Calculated properties

LDA gives thortveitite-type Mn2P2O7 [C2/m] a lattice constant a of 6.554 Å, a lattice constant b of 8.445 Å, a lattice constant c of 4.513 Å, a density of 3.867 g/cm³, a mean distance to the nearest neighbour of 1.637 Å and a β of the conventional cell of 102.7 °. As measured, it has a = 6.62, b = 8.578, c = 4.538 Å (powder, 296 K, X-ray diffraction, on the paper's own axes) and a density of 3.707 g/cm³. PBEsol predicts that InGaO3 [R3c, no. 161] (remark: doubtful: it includes the strain energy of another functional's geometry) has a formation energy of -1.8 eV per atom. PBE+D3(BJ) gives VSSe [P3m1, no. 156] a density of 5.152 g/cm³, a mean distance to the nearest neighbour of 2.394 Å, a lattice constant a of 3.218 Å, a lattice constant c of 23.29 Å and a mean distance from the V site to its 6 nearest neighbours of 2.407 Å. SCAN gives NbTi2Al6 [C222, no. 21] a volume of 17 Å³ per atom. rVV10 gives MnNi [R-3m, no. 166] (remark: not the ground state; doubtful) a volume of 11 Å³ per atom. Measurements on MnNi (P4/mmm) find a volume of 11.89 Å³/atom (diffraction). MACE-MPA-0 (machine-learned potential) gives CuIn2Sn2 [C2/c] a volume of 24 Å³ per atom. PBEsol gives TiNbRu4PtAl3 [Amm2, no. 38] a volume of 14 Å³ per atom. PBE+D3(BJ) gives AlB2N3 [Imm2, no. 44] (sheared by +1.5% between the [010] and [001] axes) an electron effective mass of 0.41 electron masses. PBEsol predicts that WMoSb2 [P-6m2] has a density of states within about 0.2 eV of the Fermi level of 0.538 states/eV per atom and a mean Fermi velocity of 4.817 10⁵ m/s. MACE-MPA-0 (machine-learned potential) predicts that Ta2TiC2Si [I4mm, no. 107] has a formation energy of -0.4 eV per atom. MACE-MPA-0 (machine-learned potential) predicts that HgNb2 [P63/mmc, no. 194] has a formation energy of 0.2 eV per atom. r²SCAN predicts that W4S4Se3Te [Pm, no. 6] (remark: doubtful: it includes the strain energy of another functional's geometry) has a formation energy of -0.7 eV per atom. PBE predicts that GaAlBi2 [R3m] has a volume of 34 Å³ per atom. PBE predicts that B2 TaRu [Pm-3m] has a density of states within about 0.2 eV of the Fermi level of 1.535 states/eV per atom and a mean Fermi velocity of 3.213 10⁵ m/s. optB88-vdW gives GeSiCSn [Pmm2, no. 25] a volume of 19 Å³ per atom. PET-OMat-S (machine-learned potential) gives 27R-SiC [R3m] (+1% biaxial strain in the (0001) plane, other dimensions held) an energy relative to the unstrained cell of 3.751 meV/atom and a mean in-plane stress, positive in tension of 5.585 GPa. r²SCAN predicts that FeNbSe4 [P2/m, no. 10] has a theoretical band gap of 0.0 eV. r²SCAN predicts that tetragonal potassium hexachlorostannate [P4/mnc, no. 128] has a volume of 28 Å³ per atom. Experiment gives it a volume of 27.61 Å³/atom (diffraction). LDA predicts that Sc2SeTe2 [R-3m, no. 166] has a volume of 25 Å³ per atom. PET-OMat-S (machine-learned potential) predicts that MgMn6Ga3As3 [P-6m2, no. 187] ((0001)-plane biaxial strain: +1.6%) has a volume of 15 Å³ per atom. PBE gives NbVN2 [Pmm2] (+1.6% biaxial strain in the (001) plane, other dimensions held) a mean distance to the nearest neighbour of 2.159 Å, a shortest distance from N to its first shell of neighbours of 2.133 Å and a longest distance from N to its first shell of neighbours of 2.210 Å. PET-OMat-S (machine-learned potential) predicts that a sheet of PtSSe (-1% biaxial strain in its plane) has an energy relative to the unstrained cell of 2.347 meV/atom and a mean in-plane stress, positive in tension of -0.981 N/m. MACE-MPA-0 (machine-learned potential) predicts that AgCuNiSn [F-43m, no. 216] has an elastic constant C11 of 96.47 GPa, an elastic constant C12 of 111.2 GPa and an elastic constant C44 of 35.59 GPa. PBE gives RuAg [P-6m2] a volume of 16 Å³ per atom. r²SCAN gives ThPd2Si2 [I4/mmm] (+2.4% biaxial strain in the (001) plane) a strain normal to the (001) plane of -2.492 %. r²SCAN gives tetragonal rutile tin dioxide (+3% [001] uniaxial strain) (remark: without LO-TO splitting) a highest zone-center phonon of 758 cm⁻¹. Experiment gives unstrained SnO2 (P42/mnm) a highest zone-centre phonon of 781 cm⁻¹ (Raman). PBEsol gives CoFe [Cm] (+0.8% uniaxial strain along [100]) a density of states within about 0.2 eV of the Fermi level of 0.799 states/eV per atom, a spin polarisation near the Fermi level of -61.06 %, a largest spin moment on one atom of 2.596 μB, an energy relative to the unstrained cell of 0.350 meV/atom and a uniaxial stress, positive in tension of 1.536 GPa. When unstrained CoFe (Pm-3m) is measured, the ordered moment is 2.8 μB (for Fe, ordered alloy, approximate, neutron diffraction and magnetization). PET-MAD-S 1.6 (machine-learned potential) predicts that layered LCO ((11-20)-plane biaxial strain: -0.5%) (remark: without LO-TO splitting) has a highest zone-center phonon of 603 cm⁻¹. In experiments on unstrained LiCoO2 (rhombohedral layered, R-3m), the highest zone-centre phonon is 595 cm⁻¹ (Raman spectroscopy). PBE predicts that Zn2SeTe [R3m, no. 160] has a volume of 27 Å³ per atom. PBE gives B1 scandium nitride (remark: without LO-TO splitting) a highest zone-center phonon of 289 cm⁻¹. In experiments on ScN (Fm-3m), the highest zone-centre phonon is 340.7 cm⁻¹ (film, spectroscopic ellipsometry). vdW-DF-cx predicts that PdNi3SiGe3 [Pm, no. 6] has a density of states within about 0.2 eV of the Fermi level of 0.312 states/eV per atom. SevenNet-0+D3(BJ) (machine-learned potential) gives InGaTe2 [P-6m2, no. 187] (remark: without LO-TO splitting) a highest zone-center phonon of 242 cm⁻¹.